First-principles data

hexagonal Sc₅Te₃ (P6₃/mcm, hexagonal) by DFT (r2SCAN) → volume per atom 22.7 Å3/atom
monoclinic C₉H₆O₃W (P2₁/m, monoclinic) by r2SCAN+rVV10 → volume per atom 11.0 Å3/atom; vs experiment: volume 11.76 Å³/atom (208 K, diffraction)
monoclinic AuAgCu₂ (Cm, monoclinic) by DFT (r2SCAN) → volume per atom 14.4 Å3/atom
orthorhombic SnInSr₂Se₅ (Cmc2₁, orthorhombic) by r2SCAN+rVV10 → volume per atom 27.5 Å3/atom
monoclinic SnRh₅ (C2/m, monoclinic) by DFT (r2SCAN) → volume per atom 14.7 Å3/atom
tetragonal CuNa₄KO₂S (P4/mmm, tetragonal) by DFT (r2SCAN) → volume per atom 19.9 Å3/atom
Ac2GeI2 (P-3m1) by r2SCAN+rVV10 → volume per atom 41.4 Å3/atom
monoclinic BOS (Pm, monoclinic) by r2SCAN+rVV10 → volume per atom 13.9 Å3/atom
CuZnIrO4 (Imma) by r2SCAN+U → volume per atom 11.1 Å3/atom
tetragonal HfSiTe (P4/nmm, tetragonal) by r2SCAN+rVV10 → volume per atom 22.1 Å3/atom; vs experiment: volume 21.84 Å³/atom (diffraction)
beta-K₂CO₃ (C2/c, monoclinic) by DFT (r2SCAN) → volume per atom 15.5 Å3/atom; vs experiment: K2CO3 (P21/c): volume 15.71 Å³/atom (diffraction)
orthorhombic W₁₃Ta₃ (Amm2, orthorhombic) by DFT (r2SCAN) → volume per atom 16.2 Å3/atom